{"formula": "ClHTl", "sg": "I4/mmm", "xc": "WC", "formation enthalpy [eV/atom]": -0.61}
{"formula": "AsPtSr", "sg": "P6̄m2", "xc": "r2SCAN meta-GGA", "remark": "doubtful", "resistivity ρ at 300 K [μΩ·cm]": 35.0}
{"formula": "Au₂InSScSe₃", "sg": "P1", "xc": "PET-MAD-S 1.6 (machine-learned potential)", "lowest ω_opt(Γ) (< 0 if imaginary) [cm^-1]": 41.74}
{"formula": "CrN", "sg": "I4/mmm", "experiment": "CrN (Fm-3m): volume = 8.92 Å³/atom (diffraction)", "xc": "GGA-PBEsol", "volume per atom [Å³/atom]": 8.4}
{"formula": "AcCs₂LaS₄", "sg": "P2/m", "xc": "HSE06 hybrid DFT", "S–neighbour distance averaged over the 3 closest atoms [Å]": 2.969}
{"formula": "ordered Sc₀.₅In₀.₅N", "sg": "Pmmn", "xc": "HSE06 hybrid DFT", "calculated band gap [eV]": 2.90}
{"formula": "Cs2SnBr3ClI2", "sg": "Fmm2", "xc": "r2SCAN meta-GGA", "mean shortest distance from Cl to any other atom [Å]": 2.477}
{"formula": "Ag₅Zn", "sg": "Pmmm", "xc": "GGA-PBEsol", "lowest ω_opt(Γ) (< 0 if imaginary) [cm^-1]": 41.99}
{"formula": "CdN₆", "sg": "C2", "xc": "HISS+SOC", "calculated band gap [eV]": 4.76}
{"formula": "4Hb-S₂Ta", "case": "+1% biaxial strain in the (0001) plane", "experiment": "unstrained S2Ta (Fmm2): volume = 35.06 Å³/atom (diffraction)", "xc": "optB88-vdW", "volume per atom [Å³/atom]": 19.8}
{"formula": "Y2Ga2Se", "sg": "R-3m", "xc": "GGA-PBEsol", "formation enthalpy [eV/atom]": -1.23}
{"formula": "CoPtSi₄", "sg": "R3̄m", "xc": "r2SCAN meta-GGA", "calculated band gap [eV]": 0.00}
{"formula": "3R-AgInO₂", "experiment": "volume = 14.63 Å³/atom (diffraction)", "xc": "DFT-LDA", "volume per atom [Å³/atom]": 14.4}
{"formula": "C₂HgN₂S₂", "sg": "P2₁/c", "xc": "HSE06+D3(BJ)", "calculated direct band gap [eV]": 3.746}
{"formula": "HfNbO₆Pb₂", "sg": "R3m", "xc": "r2SCAN meta-GGA", "remark": "without LO-TO splitting", "highest phonon wavenumber at q = 0 (without LO–TO splitting) [cm^-1]": 771}
{"formula": "Lu₂NbO₈V", "sg": "I4̄", "xc": "HSE06 hybrid DFT", "calculated band gap [eV]": 4.51}